DFT (LDA) gives Ga4P3Sb (Amm2) a lowest zone-centre optic mode frequency (negative when imaginary) of 40.00 cm⁻¹.

SevenNet-0 (machine-learned potential) gives ordered Ba0.8Ca0.2O (I4/mmm) a bulk modulus B0 of 57 GPa.

DFT-PBE predicts that CsCl-type RuTi (under biaxial strain of +3.6% in the (111) plane, other dimensions fixed) has a density of states within about 0.2 eV of the Fermi energy of 0.281 states/eV per atom, a mean carrier speed at the Fermi energy of 5.739 10⁵ m/s, a strain energy per atom of 47.33 meV per atom and an average in-plane normal stress (+ tensile, − compressive) of 14.46 GPa.

DFT-PBEsol predicts that Si2GeC (Cm) (under 4 GPa pressure) has a density of states within about 0.2 eV of the Fermi energy of 0.150 states/eV per atom.

PET-OMAD-S (machine-learned potential) gives C15 Cr2Nb (Fd-3m) (-1.2% (001) biaxial strain) a cell volume per atom of 13 A^3/atom. Measurements on unstrained Cr2Nb (Fd-3m) find a volume of 14.13 Å³/atom (diffraction).

SCAN gives CdPbTe2 (P4/mmm) (under 1.5 GPa pressure) a density of states within about 0.2 eV of the Fermi energy of 0.195 states/eV per atom and a mean carrier speed at the Fermi energy of 5.625 10⁵ m/s.

PBE+D3(BJ) gives rock-salt LaP (+3% (001) biaxial strain) (remark: doubtful) a density of states within about 0.2 eV of the Fermi energy of 0.102 states/eV per atom.

DFT (LDA) predicts that ordered Sn0.5Si0.5C (P3m1) (-2.25% (0001) biaxial strain) has a strain energy per atom of 19.23 meV per atom and an average in-plane normal stress (+ tensile, − compressive) of -11.36 GPa.

GFN1-xTB (tight binding) predicts that SnSi2Ge3 (Imm2) (uniaxial [010] strain of -2%) has a cell volume per atom of 24 A^3/atom.

r2SCAN+D3(BJ) gives ordered W0.25Mo0.75S2 (Pmm2) (under biaxial strain of +1.5% in the (010) plane, other dimensions fixed) an orientationally averaged effective hole mass (harmonic average) of 0.671 m_0, a strain energy per atom of 6.998 meV per atom and an average in-plane normal stress (+ tensile, − compressive) of 4.269 GPa.

DFT-PBE gives a 2D sheet of InSe (isotropic in-plane strain of +4.8%) a mean NN distance of 2.726 angstrom, an out-of-plane distance between the outermost atoms of 5.173 angstrom, a minimum first-shell distance around Se of 2.726 angstrom and a longest center-to-vertex distance in the Se coordination polyhedron of 2.726 angstrom.

GLLB-SC gives Pb2MgS2Se (Imm2) (+1% (100) biaxial strain) a calculated smallest direct gap of 1.965 eV.